compound & symmetry & system & functional & remark & calculated band gap [eV] & observed \\
\hline
rhombohedral ordered Sc0.4Ga0.2Al0.4N & R3m, no. 160 & keeping the Sc2InAl2N5 lattice & r2SCAN+D3(BJ) & - & 1.14 & - \\
hexagonal cadmium manganese sulfide (Cd2MnS3) & P6_3mc, no. 186 & - & SOGGA & not the ground state & 0.34 & - \\
trigonal ordered Mg0.25Zn0.75Se0.5Te0.5 & P3m1, no. 156 & - & GW (G₀W₀@r2SCAN) & - & 2.02 & - \\
Rb3AuBr2 & Immm & on the lattice of Rb3AuI2 & DD-r2SCANH & - & 5.13 & - \\
tetragonal gold silicide (Au3Si) & I4/mcm, no. 140 & keeping the Ir3Si lattice & HSE06 & - & 0.00 & - \\
B3As2Sb & I-4m2 & - & DD-RSH-CAM & - & 1.43 & - \\
4H-ZnS & - & -1% [11-20] uniaxial strain & LDA & - & 1.90 & unstrained ZnS (4H, P63mc): band gap 3.85 eV \\
monoclinic copper indium scandium oxide (Cu2InScO4) & C2/m, no. 12 & - & evGW0@r2SCAN & - & 2.58 & - \\
monoclinic Bi3 S4 Sb1 Te2 & Cm, no. 8 & - & r2SCAN0 & - & 1.57 & - \\
rhombohedral lithium lutetium niobium oxide (LiLu2NbO6) & R3, no. 146 & keeping the LiLa2NbO6 lattice & r2SCAN & - & 3.65 & - \\
monoclinic Au2 C1 S3 & P2_1/m, no. 11 & - & HSE06+D3(BJ) & - & 0.47 & - \\
tetragonal Al1 B1 N2 & P-4m2, no. 115 & (110)-plane biaxial strain: +1.5% & LDA & - & 3.01 & - \\
Hf2CoN & Cmcm & -1.6% uniaxial strain along [010] & HSEsol & - & 0.00 & - \\
mohite (Cu2SnS3) & - & under 3 GPa pressure & HSE06 & - & 0.85 & - \\
hexagonal C3 Cd3 Se1 & P-6m2, no. 187 & - & HSE06 & - & 0.00 & - \\
orthorhombic rubidium telluride (RbTe) & Pbam, no. 55 & - & DD-r2SCANH & - & 2.13 & - \\
tetragonal ordered In0.375Ga0.625Sb & I-4m2, no. 119 & - & optB86b-vdW & - & 0.00 & - \\
orthorhombic tantalum tungsten nitride (TaW3N4) & Amm2, no. 38 & - & PBEsol & - & 0.00 & - \\
Ca3As2P & P-62m & -0.75% uniaxial strain along [0001] & HSE06 & - & 0.53 & - \\
tetragonal Al2 As1 Ga1 P2 & I-4m2, no. 119 & (001)-plane biaxial strain: +1.5% & HSE06 & - & 2.06 & - \\
LuTaO4 & C2/m & - & revPBE0 & - & 6.27 & - \\
rhombohedral As2 Ga2 In5 P5 & R3m, no. 160 & - & RS-DDH & - & 0.71 & - \\
trigonal sodium lithium zinc sulfide (NaLiZnS2) & P3m1, no. 156 & - & evGW0@r2SCAN & - & 4.00 & NaLiZnS2 (alloy, P-3m1): band gap 3.41 eV (UV-Vis transmission) \\
tetragonal yttrium indium scandium telluride (YInSc2Te2) & P4mm, no. 99 & (001)-plane biaxial strain: -0.8% & LDA+SOC & - & 0.00 & - \\